Computed values

[hybrid DFT (HSE06)] half-Heusler LiCdAs, (110) surface plane, 8.9 Å film: calculated band gap = 1.18 eV
[DFT (r2SCAN)] HgZnSe2 (R3m), (11-20) surface, 10.4 Å film: calculated band gap = 1.20 eV
[HSE06@PBE] MgZnO2 (#166), (11-20) surface plane, 4.5 Å film: calculated band gap = 1.94 eV; vs observed: Mg0.5Zn0.5O (alloy): band gap 4.5 eV (film)
[PBE0@PBE] MgSn2O3 (P21/m), (010) surface, 4.0 Å film: calculated band gap = 3.69 eV
[hybrid DFT (HSE06)] CdO (#225), (001) surface plane, 11.8 Å film: calculated band gap = 0.98 eV; vs observed: bulk CdO (Fm-3m): optical gap 2.1 eV (mostly optical values, may exceed electronic gap)
[DFT-PBE] CrZn2Te3 (#44), (010) surface plane, 19.8 Å film: calculated band gap = 0.00 eV
[PBE+D3(BJ)] In6Ga2Te3Se5 (#6) (remark: doubtful: the gap is so narrow that the bands may be crossed or inverted): calculated band gap = 0.10 eV
[DFT-PBE] Hf4C3N (#166), (11-20) surface plane, 4.9 Å film: calculated band gap = 0.00 eV
[hybrid DFT (HSE06)] TiGeO4 (#88): calculated band gap = 4.26 eV
[DFT (r2SCAN)] Sn2SiGeO8 (#47): calculated band gap = 1.84 eV
[PW91+U] wurtzite ZnS (#186), (11-20) surface plane, 5.8 Å film: calculated band gap = 3.01 eV; vs observed: bulk ZnS (2H, P63mc): band gap 3.91 eV (2 K, gap at Gamma)
[PBEsol0] wolframite-type ScNbO4 (#13): calculated band gap = 5.80 eV; vs observed: optical gap 4.8 eV (from a fit with excitons, not a Tauc plot, at room temperature, by diffuse reflectance, on a powder)
[DFT-PBEsol] TiO2 (#62), (001) surface plane, 9.0 Å film: calculated band gap = 2.60 eV; vs observed: bulk TiO2 (phase not stated): band gap 3.2 eV
[HSE06@PBE] Y2Si3N4O3 melilite, (100) surface plane, 3.8 Å film: calculated band gap = 3.85 eV
[DFT-PBE] In3P2Sb (#44), (010) surface plane, 12.9 Å film: calculated band gap = 0.52 eV
[HSEsol] LiCrPBr (P3m1): calculated band gap = 1.32 eV